trigonal lithium hexafluorohafnate (Li2HfF6) in P-31m; r²SCAN; mean atomic volume 10.9 A^3/atom [experiment: volume 11.06 Å³/atom (293 K, diffraction)]
triclinic Cs3As7 in P1; r²SCAN; mean atomic volume 40.2 A^3/atom [experiment: Cs3As7 (Pbca): volume 36.98 Å³/atom (diffraction)]
tetragonal ThIrSi in I41md; r²SCAN; mean atomic volume 21.0 A^3/atom
tetragonal AcPO4 in I41/a; r²SCAN; mean atomic volume 13.2 A^3/atom
monoclinic KNaAs2H4 in C2/c; r2SCAN+rVV10; mean atomic volume 18.1 A^3/atom
hexagonal Na6SnSb in P-6m2; r²SCAN; mean atomic volume 30.1 A^3/atom
SrNi2P4 in Fddd; r²SCAN; mean atomic volume 16.7 A^3/atom
monoclinic sodium orthotantalate (Na3TaO4) in C2/m; r²SCAN; mean atomic volume 14.3 A^3/atom
orthorhombic TiNb2Cd in Cmm2; r2SCAN+rVV10; mean atomic volume 18.1 A^3/atom
tetragonal Cs2CaSiO4 in I-4; r²SCAN; mean atomic volume 19.5 A^3/atom
rhombohedral AcThBiSb in R3m; r2SCAN+rVV10; mean atomic volume 35.9 A^3/atom
Na3ScBr6 in C2; r2SCAN+rVV10; mean atomic volume 28.7 A^3/atom [experiment: Na3ScBr6 (P-31c): volume 29.78 Å³/atom (diffraction)]
RbAgAu2Te2 in C2/m; r2SCAN+rVV10; mean atomic volume 33.0 A^3/atom
BaInGaH in P3m1; r²SCAN; mean atomic volume 23.7 A^3/atom
full-Heusler Ir2MnAl; r²SCAN; mean atomic volume 13.7 A^3/atom
Ca3N2 in Pbcn; r²SCAN; mean atomic volume 17.4 A^3/atom
hexagonal Mn4Se3S in P-6m2; r2SCAN+rVV10; mean atomic volume 18.8 A^3/atom
monoclinic indium(III) selenide (In2Se3) in Cm; r²SCAN; mean atomic volume 34.4 A^3/atom [experiment: In2Se3 (R-3m): volume 27.85 Å³/atom (diffraction)]
PdPtTe2 in R3m; vdW-DF-cx; mean atomic volume 22.5 A^3/atom
KTlCl in Cmcm; r2SCAN+rVV10; mean atomic volume 31.2 A^3/atom
tetragonal CdZnSi2As4 in I-4; r2SCAN+rVV10; mean atomic volume 22.4 A^3/atom
trigonal Zr2CTe2 in P-3m1; r2SCAN+rVV10; mean atomic volume 22.0 A^3/atom
monoclinic BaSbI in P21/m; HSE06+D3; mean atomic volume 35.5 A^3/atom
rhombohedral BaPoO3 in R3c; r2SCAN+rVV10; mean atomic volume 17.1 A^3/atom